[PBEsol] KTl2InBr4 (P2/m), -0.8% biaxial strain in the (100) plane: theoretical E_g (direct) = 1.518 eV
[r2SCAN] IrKSe2 (R-3m, #166): theoretical E_g (direct) = 1.385 eV
[HSE06] WSnCu6Se4S4 (Imm2, #44), +1.6% biaxial strain in the (010) plane: theoretical E_g (direct) = 1.338 eV, strain energy = 3.052 meV per atom, mean in-plane stress σ_∥ (positive = tensile) = 1.398 GPa
[DD-PBE0] cubic BaF2, +0.8% biaxial strain in the (110) plane: theoretical E_g (direct) = 11.47 eV; vs observed: unstrained BaF2 (Fm-3m): smallest direct gap = 11.0 eV (far-UV reflectance)
[PBEsol] YBaSe2F (P4/mmm, #123), -3% biaxial strain in the (001) plane: theoretical E_g (direct) = 1.621 eV
[r2SCAN+D3(BJ)-ATM] Al2Ga2PAs3 (Pmm2, #25): theoretical E_g (direct) = 1.720 eV
[HISS] Al3P2Sb (Cm, #8): theoretical E_g (direct) = 1.736 eV
[GW (G0W0 from r2SCAN)] AlGa4As2P3 (Imm2, #44): theoretical E_g (direct) = 2.285 eV
[HSE06] InSb-I, +2.4% uniaxial strain along [001]: theoretical E_g (direct) = 0.181 eV; vs observed: unstrained InSb (F-43m): band gap = 0.16 eV
[HSE06] SnBi2Te4 (R-3m): theoretical E_g (direct) = 0.876 eV
[HSE06+D3] SnH (R-3m) (remark: doubtful: it relaxed to a cell whose proportions differ from the given one's by over 8%): theoretical E_g (direct) = 0.683 eV
[HSE06] Sc4Ba3O9 (R-3, #148), +4.5% biaxial strain in the (11-20) plane: theoretical E_g (direct) = 4.837 eV
[HSE06] Pb4Sr2Sb3As (Cm, #8): theoretical E_g (direct) = 0.395 eV
[HSE06] CuLi2P (F-43m, #216): theoretical E_g (direct) = 2.499 eV
[HSE06] CsPSSe2 (Immm), -1.6% uniaxial strain along [100]: theoretical E_g (direct) = 2.354 eV, strain energy = 0.567 meV per atom, uniaxial stress (+ tensile, − compressive) = -0.330 GPa
[PBEsol+SOC] ordered BaS0.5Se0.5 (R-3m, #166), -2.4% uniaxial strain along [0001]: theoretical E_g (direct) = 1.927 eV
[LDA] HfSiC2 (P63mc): theoretical E_g (direct) = 1.002 eV
[LDA] Sr4TeSe3 (R-3m), on the lattice of Ba4TeSe3: theoretical E_g (direct) = 1.877 eV
[HSE06] α-MgH2 (P42/mnm): theoretical E_g (direct) = 5.814 eV
[HISS] BiIn2LaTe4 (P2/m, #10), +3.6% biaxial strain in the (001) plane (remark: doubtful: the gap is so narrow that the bands may be crossed or inverted): theoretical E_g (direct) = 0.898 eV
[DD-r2SCANH] GaInSc2N4 (P3m1, #156), +0.8% uniaxial strain along [0001]: theoretical E_g (direct) = 2.632 eV
[HSE06] monoclinic Ga2S3 (Cc), -1.2% biaxial strain in the (001) plane: theoretical E_g (direct) = 2.964 eV; vs observed: unstrained Ga2S3 (Cc): band gap = 2.8 eV
[HSE06] ZnSiS3 (R-3): theoretical E_g (direct) = 3.146 eV, hole effective mass (harmonic mean over directions) = 0.506 m₀, Voigt–Reuss–Hill shear modulus = 19.62 GPa, Hill-averaged Young's modulus = 49.90 GPa, elastic constant C11 = 191.0 GPa, elastic constant C12 = 70.36 GPa
[HISS+SOC] In3AlP2Sb2 (Pmm2): theoretical E_g (direct) = 1.020 eV
[PBE0] Mg4Si3GeN8 (P1, #1), +2.4% uniaxial strain along [010], other dimensions held: theoretical E_g (direct) = 5.979 eV
[r2SCAN] Zn3CaSeTeS2 (Pmm2, #25): theoretical E_g (direct) = 1.537 eV
[HSE06] rocksalt MgSe (Fm-3m, #225), +2.4% uniaxial strain along [001]: theoretical E_g (direct) = 3.333 eV; vs observed: unstrained MgSe (zinc blende, F-43m): band gap = 4.05 eV (300 K)
[DSH] cubic BAs (F-43m), -1% uniaxial strain along [001]: theoretical E_g (direct) = 4.050 eV; vs observed: unstrained BAs (zinc blende, F-43m): smallest direct gap = 4.12 eV (300 K, spectroscopic ellipsometry)
[PBEsol] ZnBa2O3 (Immm, #71): theoretical E_g (direct) = 2.135 eV
[HISS] Al2In4NP5 (Pm, #6): theoretical E_g (direct) = 0.829 eV, hole effective mass (harmonic mean over directions) = 0.263 m₀
[DD-PBE0] double perovskite Sr2AlTaO6 (Fm-3m): theoretical E_g (direct) = 5.754 eV
[PBEsol] CrCl3 (R-3c, #167), on the lattice of MoCl3: theoretical E_g (direct) = 1.011 eV; vs observed: unstrained CrCl3 (monoclinic layered, C2/m): optical gap = 3.1 eV (optical transmission)